Calculated properties

## RbK2CuF8 (No. 10)
r2SCAN shifted to the HSE06 gap results
refractive index approximately perpendicular to (001) at a wavelength of 589 nm: 1.67
589 nm refractive index along an indicatrix axis inclined at 7° to b: 1.68
real part of the refractive index at 589 nm with the electric field 3° off the a axis: 1.77

## CsLiCeS3 (No. 11)
r2SCAN + spin-orbit coupling results
magnitude of the valence-band spin splitting: 0.00 meV
α (VB spin splitting): 0.00 eV Å
SOC-induced conduction-band spin splitting: 0.00 meV
linear spin-splitting coefficient of the conduction band: 0.00 eV Å

## C14H9Cl2NO5 (No. 2)
r2SCAN + spin-orbit coupling results
magnitude of the valence-band spin splitting: 0.00 meV
α (VB spin splitting): 0.00 eV Å
SOC-induced conduction-band spin splitting: 0.00 meV
linear spin-splitting coefficient of the conduction band: 0.00 eV Å

## RhPtSb (F-43m)
r²SCAN results
⟨q_Bader⟩(Rh): -0.23 e
⟨q_Bader⟩(Pt): -0.63 e
⟨q_Bader⟩(Sb): 0.86 e

## Y2MgRh4Ga3 (No. 115)
r²SCAN results
rigidity modulus: 23.1 GPa
elastic modulus: 65.3 GPa
Poisson ratio (ν): 0.41
density: 7.59 g/cc
bulk modulus B: 123 GPa
universal anisotropy index (5G_V/GR + KV/KR − 6): 0.94

## Sc4InSnC2 (No. 187)
r²SCAN results
small-sphere absorption in water over the 400–700 nm range: 20 μm²/μm³
small-sphere absorption in water over the 700–1350 nm range: 5.4 μm²/μm³

## BaPd3Si2 (No. 191)
HSE06 results
theoretical electronic band gap: 0.00 eV

## Ca3Ni8In4 (No. 186)
r²SCAN results
mean atomic volume: 17.1 A^3/atom
experiment: volume = 17.55 Å³/atom (diffraction)